Calculated properties

crystal  space group  case  lab value  method  remark  calculated E_gap [eV]
NaFeCr4Se8  F-43m  -  -  r²SCAN  -  0.45
O8 Pb3 Zr1  R-3, rhombohedral  -  -  r²SCAN  -  0.82
SrAlTaO5  C2/c  -  -  HSE06  -  5.52
Cr1 N1 Na3 O3  Pmn21, orthorhombic  -  -  PBE  -  2.59
As4OS3·H2O  P1, triclinic  -  -  r2SCAN+D4  -  1.75
Cs2 Fe1 H5  C2/m, monoclinic  -  -  HSE06  -  2.53
SrAgAs  P-6m2  -  -  HSE06  -  0.00
rhombohedral NaNbO3  R3c, rhombohedral  -  NaNbO3 (Pbcm): band gap 3.48 eV  HSE06  -  4.30
N3 P1 Si1  Pna21, orthorhombic  -  -  HSE06  -  5.79
Cr3 Li1 O8  R3, rhombohedral  -  -  r²SCAN  -  1.27
O6 P2 Zn1  Cc, monoclinic  -  -  HSE06  -  7.02
Hf1 S1 Se1  R-3m, rhombohedral  -  -  HSE06  -  1.44
K3VF6  R-3m  -  -  r2SCAN+U  -  1.85
FeAu(CO3)2  P-1  -  -  r2SCANh  -  1.89
Ruddlesden-Popper Sr2TiO4  I4/mmm, tetragonal  -  band gap 3.5 eV (powder, UV-Vis against BaSO4)  HSE06  -  3.52
Ag1 Al1 F6 Mg1  P42/mmc, tetragonal  -  -  HSE06  -  5.18
Bi1 Ca1 Na1  F-43m, cubic  start: r²SCAN  -  GW (G0W0 from r2SCAN)  -  2.09
Ge1 I2 La2  Pnma, orthorhombic  -  -  HSE06  -  0.00
La1 P3 Zn3  P63/mmc, hexagonal  -  band gap 0.4 eV (hexagonal ScAl3C3-type, powder, UV-Vis diffuse reflectance)  PBE  -  0.26
Ag1 As1 K2  Cmcm, orthorhombic  -  -  HSEsol  -  1.73
TiVClF5  P1  -  -  r2SCAN+U  -  0.74
Cl2 Hf1 N2 Ti1  P2/c, monoclinic  -  -  DD-r2SCANH with spin-orbit coupling  -  2.65
Cl2 Li5 N1  R-3m, rhombohedral  -  -  HSE06  -  3.12
Ce1 Cu1 Li1 P2  P3m1, trigonal  -  -  HSE06  -  1.17
Rb9K28Cl37  P-4m2  -  -  r²SCAN  -  4.97
Na2FeS2  Ibam  -  -  HSE06  -  2.28
In1 K1 S4 Sc2  P2/m, monoclinic  -  -  HSE06  -  1.39
Lu2 Se3  P21/m, monoclinic  -  -  HSE06  -  1.60
K3NaS2  Ibam  -  -  DD-r2SCANH  -  4.77
Au1 Ge1 Tb1  P63mc, hexagonal  -  -  r²SCAN  4f levels left out  0.00
Al1 H1 Ni1 O3  Cmc21, orthorhombic  -  -  r2SCAN+U  -  3.67
K2PdF4  P4/mmm  -  -  HSE06  -  3.53